Computed values

| Crystal | Symmetry | Case | experimental value | Functional | Remark | Result |
|---|---|---|---|---|---|---|
| AuScS$_2$ | R-3m | - | - | SG4 | - | bulk modulus 70 GPa |
| WIr | P4/nmm | - | - | HSE06 | - | theoretical band gap 0.0 eV |
| BaMg$_2$AuZn | I4mm | - | - | r²SCAN | - | lattice constant a 4.561 Å; lattice constant c 12.27 Å; density 5.835 g/cm³; mean distance to the nearest neighbour 2.932 Å |
| MgBeZn$_2$Se$_4$ | P3m1 | - | - | r²SCAN | - | formation energy -1.0 eV/atom |
| CaPdBi2O6 | R3 | - | - | AM05 | - | theoretical smallest direct gap 1.200 eV |
| AlGa$_3$O$_4$ | C2 | - | - | r²SCAN | - | electron effective mass 0.34 m_e |
| CsBrI$_2$ | R-3m | - | - | vdW-DF-cx | - | bulk modulus 12 GPa |
| WPd$_3$Cu$_2$ | P4/mmm | - | - | PBEsol+DMFT | - | theoretical band gap 0.0 eV |
| Ga3SeS | P2/m | - | - | SevenNet-0 (machine-learned potential) | doubtful: it relaxed to a cell whose proportions differ from the given one's by over 8% | volume 22 Å³/atom |
| YScIn2N4 | R-3m | - | - | r²SCAN | doubtful | electron effective mass 0.22 m_e |
| CaCdPH | R-3m | keeping the CaZnPH lattice | - | r²SCAN | - | lowest optical phonon at the zone centre (negative if imaginary) 83.64 cm⁻¹ |
| zincblende SiGe | - | +2.25% axial strain along [110] at fixed cross-section | - | GFN1-xTB (tight binding) | - | lowest optical phonon at the zone centre (negative if imaginary) 311.8 cm⁻¹ |
| VRuBi | F-43m | - | - | M08-HX | - | theoretical band gap 3.3 eV |
| CaPb$_2$SnTe$_4$ | P2/m | uniaxial strain ∥ [001]: -1.2% | - | PET-OMat-S (machine-learned potential) | - | energy relative to the unstrained cell 0.600 meV/atom; uniaxial stress, positive in tension -0.458 GPa |
| ScRhCuMg | F-43m | - | - | PBEsol | - | elastic constant C44 55.37 GPa; Drude plasma energy (mean over directions) 5.723 eV; resistivity times mean free path, ρλ (mean over directions) 8.438 10⁻¹⁶ Ω m²; Poisson's ratio (Hill average) 0.357; longitudinal speed of sound in a polycrystal 5.041 km/s; transverse speed of sound in a polycrystal 2.377 km/s |
| HfPtSn2S8 | C2/m | - | - | MACE-MPA-0 (machine-learned potential) | - | shear modulus (Hill average) 22.06 GPa; Young's modulus (Hill average) 56.09 GPa; Poisson's ratio (Hill average) 0.271; longitudinal speed of sound in a polycrystal 3.675 km/s; transverse speed of sound in a polycrystal 2.060 km/s; elastic Debye temperature 239.7 K |
| NbP2 | C2/m | +1.2% uniaxial strain along [010] | - | MS0 | - | volume 16 Å³/atom |
| half-Heusler NaMgP | F-43m | - | - | HSE06 | - | theoretical smallest direct gap 2.370 eV |
| PtTiCuAl | P4$_2$/mmc | - | - | HSE06 | - | density of states within about 0.2 eV of the Fermi level 0.340 states/eV per atom; spin polarisation near the Fermi level 6.39 %; largest spin moment on one atom 0.831 μB |
| B2 YIn | Pm-3m | - | - | r²SCAN | - | resistivity at 300 K 29 μΩ cm |
| ZrRu$_2$Si$_2$ | I4/mmm | keeping the ZrNi$_2$Si$_2$ lattice | - | r²SCAN | - | mean distance to the nearest neighbour 2.379 Å; mean distance from the Ru site to its 4 nearest neighbours 2.279 Å |
| CdBe$_2$S$_2$Se | Imm2 | uniaxial strain ∥ [100]: -1.6% | - | r²SCAN | - | static dielectric constant 9 |
| Nb$_5$Fe | P4/mmm | (001) plane strained biaxially by -0.8% | - | r²SCAN | - | magnetic moment 0.1 μB/atom |
| Hf$_2$ZnN | R-3m | (0001) plane strained biaxially by +1.2% | - | r²SCAN | - | volume 16 Å³/atom |
| AlB$_4$N$_5$ | I-4 | - | - | PET-MAD-S 1.6 (machine-learned potential) | - | elastic constant C44 331.1 GPa; Poisson's ratio (Hill average) 0.202; Vickers hardness (empirical estimate) 41.38 GPa; longitudinal speed of sound in a polycrystal 14.48 km/s; transverse speed of sound in a polycrystal 8.855 km/s; elastic Debye temperature 1547 K |
| MgCd$_2$HgTe$_4$ | P-42m | - | - | SG4 | - | volume 34 Å³/atom |
| Fe$_6$Al$_3$VSi$_2$ | Cmmm | uniaxial strain ∥ [001]: -0.8% | - | r²SCAN | without LO-TO splitting | highest zone-center phonon 422 cm-1 |
| 2H β-GaSe | - | - | smallest direct gap 1.97 eV (powder, diffuse reflectance) | HSE06+D3(BJ) | - | theoretical smallest direct gap 1.873 eV |
| Y2OS2 | Cmc21 | - | - | HSE06+D3(BJ) | - | theoretical band gap 3.2 eV |
| Zn2BeHgS2Se2 | P2, No. 3 | +4.5% [001]/[010] shear strain | - | r²SCAN | - | theoretical band gap 1.5 eV |
| Na$_2$GeBrCl$_3$ | Amm2 | - | - | HISS | doubtful: the cell and its end members may not have kept one structure | energy of mixing from Na2GeBr4 and Na2GeCl4 in the Cmmm structure -5.022 meV/atom |
| V$_4$Co$_4$Si$_3$Ge | P-43m | - | - | B3PW91 | - | theoretical band gap 1.9 eV |